AuPdAgIn (Pmmm) by r²SCAN => theoretical bandgap energy 0.00 eV
B3P2Bi (P3m1), same cell size and shape as B3P2Sb by r²SCAN => theoretical bandgap energy 0.00 eV
SrCa2Ga (P4mm) by optPBE-vdW => theoretical bandgap energy 0.00 eV
gallium tantalate (F-43m) by AM05 => theoretical bandgap energy 5.05 eV [observed: GaTaO4 (P2/c): band gap 4.61 eV (powder, diffuse reflectance)]
ScNb2Mg (P4/mmm) by GGA-PBEsol => theoretical bandgap energy 0.00 eV
B2 CoZr (Pm-3m) by MS-B86bl (remark: not the ground state) => theoretical bandgap energy 0.00 eV
Hg4MgSe2Te3 (Imm2) by N12-SX => theoretical bandgap energy 0.21 eV
ScYO3 (R-3) by DD-PBE0 => theoretical bandgap energy 6.69 eV [observed: ScYO3 (phase not stated): band gap 5.8 eV (film, co-sputtered on Ge)]
Cs2Al2P2S (C2/m), -2% biaxial strain in the (001) plane by GGA-PBEsol => theoretical bandgap energy 1.69 eV
BaPdO3 (P63mc), +2.4% uniaxial strain along [11-20], other dimensions held by HSE => theoretical bandgap energy 3.35 eV
Au2NiAg3In2 (C222) by WC => theoretical bandgap energy 0.00 eV
Y2Ir2In (Immm), -1.5% biaxial strain in the (100) plane by DFT-LDA => theoretical bandgap energy 0.00 eV